Sn<sub>3</sub>BrF<sub>5</sub> (P2<sub>1</sub>/c) | r2SCAN | V/N 19.6 Å³/atom; vs lab value: volume 19.28 Å³/atom (diffraction)
Sc2Hf2Zr3 (C2/m) | r2SCAN | V/N 23.1 Å³/atom
LaNiNb<sub>2</sub>N<sub>4</sub> (Cmcm) | r2SCAN | V/N 11.7 Å³/atom
Tl<sub>2</sub>SnCl<sub>5</sub>F (I4mm) | r2SCAN+rVV10 | V/N 25.7 Å³/atom
Ba₂ScTaSe₆ (barium scandium tantalum selenide) (R3̄m) | r2SCAN+rVV10 | V/N 27.4 Å³/atom
Ra<sub>2</sub>Ca<sub>2</sub>P<sub>2</sub>O (I4/mmm) | r2SCAN+rVV10 | V/N 26.6 Å³/atom
Co<sub>2</sub>Mn<sub>3</sub>Ti(PO<sub>4</sub>)<sub>6</sub> (P1) | r2SCAN+U | V/N 11.9 Å³/atom
Mg<sub>4</sub>Ag<sub>3</sub>Au (R-3m) | r2SCAN | V/N 17.8 Å³/atom